Simulation summary

crystal, symmetry, method, remark, result, lab value
Ba₂Fe₂O₅, P6̄m2, r2SCAN, -, maximum on-site magnetic moment 3.79 Bohr magnetons; μ_0M_s 0.00 T; magnetic energy difference ΔE = E_other − E_FM (lowest-energy other order) -330.6 meV per magnetic atom, "BaFeO2.5 (monoclinic vacancy-ordered perovskite, P21/c): ordered moment = 3.8 μB (for Fe, 300 K, neutron powder diffraction)"
LaMnNiSi2, I-4m2, r2SCAN, -, maximum on-site magnetic moment 3.49 Bohr magnetons; μ_0M_s 0.54 T; magnitude of the spin polarisation P at the Fermi energy 10 %; magnetic energy difference ΔE = E_other − E_FM (lowest-energy other order) 25 meV per magnetic atom, -
LiOsO2F2, I41md, r2SCAN, -, maximum on-site magnetic moment 0.87 Bohr magnetons; μ_0M_s 0.00 T; magnetic energy difference ΔE = E_other − E_FM (lowest-energy other order) -46 meV per magnetic atom, -
stannite-type Cu₂MnSnS₄, -, r2SCAN, -, maximum on-site magnetic moment 4.16 Bohr magnetons; μ_0M_s 0.00 T, "ordered moment = 4.28 μB (for Mn, at 2 K, by neutron diffraction, on a single crystal), saturation moment per atom = 0.5875 μB (in a saturating field, 1.4 K, vibrating-sample magnetometry)"
GdLu2Co6, P-1, r2SCAN, -, maximum on-site magnetic moment 7.31 Bohr magnetons; μ_0M_s 0.01 T; magnitude of the spin polarisation P at the Fermi energy 32 %; magnetic energy difference ΔE = E_other − E_FM (lowest-energy other order) -43 meV per magnetic atom, -
Tl₂CuMoF₆, Fm3̄m, r2SCAN+U, the magnetic order is undecided, maximum on-site magnetic moment 1.76 Bohr magnetons; μ_0M_s 0.00 T; magnetic energy difference ΔE = E_other − E_FM (lowest-energy other order) -1 meV per magnetic atom, -
LiVO2, I41/amd, r2SCAN+U, -, maximum on-site magnetic moment 1.47 Bohr magnetons; μ_0M_s 0.00 T; magnetic energy difference ΔE = E_other − E_FM (lowest-energy other order) -42 meV per magnetic atom, -
CrSi₂O₅(OH), C2, r2SCAN+U, -, maximum on-site magnetic moment 2.46 Bohr magnetons; μ_0M_s 0.00 T; magnetic energy difference ΔE = E_other − E_FM (lowest-energy other order) -1 meV per magnetic atom, -
CuNiS₆, P2/m, r2SCAN+rVV10, -, maximum on-site magnetic moment 0.75 Bohr magnetons; μ_0M_s 0.06 T; magnitude of the spin polarisation P at the Fermi energy 16 %; magnetic energy difference ΔE = E_other − E_FM (lowest-energy other order) 5 meV per magnetic atom, -
CoGa₂, P4/mmm, r2SCAN, -, maximum on-site magnetic moment 0.07 Bohr magnetons; μ_0M_s 0.02 T; magnitude of the spin polarisation P at the Fermi energy 4 %, -
MgZrNb2S6, Cm, r2SCAN, the magnetic order is undecided, maximum on-site magnetic moment 0.18 Bohr magnetons; μ_0M_s 0.06 T; magnitude of the spin polarisation P at the Fermi energy 36 %, -
BaDy2NiO5, Immm, PBE, 4f moments left out, maximum on-site magnetic moment 1.38 Bohr magnetons; μ_0M_s 0.00 T; magnetic energy difference ΔE = E_other − E_FM (lowest-energy other order) -143 meV per magnetic atom, -
Fe₂Cr₂O₃F₆, R3̄c, r2SCAN+U, -, maximum on-site magnetic moment 4.04 Bohr magnetons; μ_0M_s 0.00 T; magnetic energy difference ΔE = E_other − E_FM (lowest-energy other order) -86.1 meV per magnetic atom, -
FeNbO4, C2/m, r2SCAN+U+rVV10, -, maximum on-site magnetic moment 3.93 Bohr magnetons; μ_0M_s 0.00 T; magnetic energy difference ΔE = E_other − E_FM (lowest-energy other order) -88 meV per magnetic atom, -
FeTiO₃, P1̄, r2SCAN+U, -, maximum on-site magnetic moment 3.36 Bohr magnetons; magnetic energy difference ΔE = E_other − E_FM (lowest-energy other order) -5 meV per magnetic atom, "FeTiO3 (R-3): ordered moment = 4 μB (for Fe, approximate, neutron diffraction)"
URhGa₂, Cmcm, r2SCAN, the magnetic order is undecided, maximum on-site magnetic moment 2.06 Bohr magnetons; μ_0M_s 0.00 T; magnitude of the spin polarisation P at the Fermi energy 0.0 %; magnetic energy difference ΔE = E_other − E_FM (lowest-energy other order) -1 meV per magnetic atom, -
Th3P4-type Ce₃S₄, -, PBE, -, maximum on-site magnetic moment 1.06 Bohr magnetons; μ_0M_s 0.29 T; magnitude of the spin polarisation P at the Fermi energy 96 %; magnetic energy difference ΔE = E_other − E_FM (lowest-energy other order) 33 meV per magnetic atom, -
LuCr₂Al₄, I4/mmm, r2SCAN, -, maximum on-site magnetic moment 2.91 Bohr magnetons; μ_0M_s 0.00 T; magnitude of the spin polarisation P at the Fermi energy 0.0 %; magnetic energy difference ΔE = E_other − E_FM (lowest-energy other order) -270 meV per magnetic atom, -
AgCd₂Ti₂F₁₄, P2₁, r2SCAN+U, -, maximum on-site magnetic moment 0.42 Bohr magnetons; μ_0M_s 0.00 T; magnetic energy difference ΔE = E_other − E_FM (lowest-energy other order) -49 meV per magnetic atom, -
Hf₄Fe₅Co₂Ni, P2, r2SCAN, -, maximum on-site magnetic moment 2.50 Bohr magnetons; μ_0M_s 0.80 T; magnitude of the spin polarisation P at the Fermi energy 41 %; magnetic energy difference ΔE = E_other − E_FM (lowest-energy other order) 83 meV per magnetic atom, -
MnBe5P4, I-4, r2SCAN+rVV10, -, maximum on-site magnetic moment 3.50 Bohr magnetons; μ_0M_s 0.00 T; magnetic energy difference ΔE = E_other − E_FM (lowest-energy other order) -100 meV per magnetic atom, -
Tl2MnO3, Imma, r2SCAN+U, -, maximum on-site magnetic moment 2.59 Bohr magnetons; μ_0M_s 0.00 T; magnetic energy difference ΔE = E_other − E_FM (lowest-energy other order) -70 meV per magnetic atom, -
Ca2VO4, I4/mmm, r2SCAN, the magnetic order is undecided, maximum on-site magnetic moment 0.75 Bohr magnetons; μ_0M_s 0.00 T; magnitude of the spin polarisation P at the Fermi energy 0.0 %; magnetic energy difference ΔE = E_other − E_FM (lowest-energy other order) -1 meV per magnetic atom, -
NaScV₃O₅, P2/m, r2SCAN+U, -, maximum on-site magnetic moment 2.19 Bohr magnetons; μ_0M_s 0.00 T; magnetic energy difference ΔE = E_other − E_FM (lowest-energy other order) -230 meV per magnetic atom, -